First-principles data

DFT-LDA run on InAlPAs in R3m, -1% biaxial strain in the (0001) plane (remark: without LO-TO splitting) finished: highest optical phonon frequency at Γ = 397 cm⁻¹
r2SCAN meta-GGA run on AlBN₂ in P3m1, no. 156, -1.5% (0001) biaxial strain finished: calculated band gap Eg = 4.69 eV
optB88-vdW run on Li₂SbAsO₆ in R-3, no. 148, R-3 configuration, 100% heteroatomic pairs (remark: doubtful) finished: hole effective mass (harmonic mean over directions) = 3.356 mₑ
PET-OMat-S (machine-learned potential) run on WMn₃O₈ in C2/m, no. 12 (remark: without LO-TO splitting) finished: highest optical phonon frequency at Γ = 796 cm⁻¹
GGA-PBE run on Cd₂TeSe in P-4m2, no. 115, -4.5% (001) biaxial strain finished: lowest zone-centre optic mode frequency (negative when imaginary) = 33.92 cm⁻¹
GGA-PBE run on AgInS₂ in R-3m, no. 166 finished: volume per atom = 20.3 A^3/atom; vs measured: volume 19.76 Å³/atom (diffraction)
GGA-PBE run on GdSeS in P4/nmm, no. 129, shear strain of +3.38% between the [100] and [001] directions finished: net magnetic moment μ = 2.31 μ_B/atom
GGA-PBEsol run on SnHfSiO₆ in P2, no. 3, -2% (001) biaxial strain finished: volume per atom = 19.5 A^3/atom
GGA-PBE run on Ce₂Pt₂CdPb in Cm, no. 8 finished: cell parameter a = 12.31 Å, unit cell dimension b = 4.533 Å, unit-cell edge length c = 5.383 Å, ρ = 11.07 g cm⁻³, ⟨dNN⟩ = 2.842 Å, conventional-cell β = 98.67 °
GGA-PBEsol run on MnFeAl2Sn2 in P-4m2, -2.4% biaxial strain in the (001) plane finished: strain perpendicular to the (001) plane = 1.464 %
r2SCAN+rVV10 run on InGaSb₂ in P3m1, no. 156, -3% (0001) biaxial strain finished: strain energy per atom = 20.19 meV per atom, mean in-plane stress σ∥ (positive = tensile) = -3.559 GPa
GW (G0W0 from PBE) run on InAl₂P₃ in P3m1, no. 156 finished: calculated band gap Eg = 1.88 eV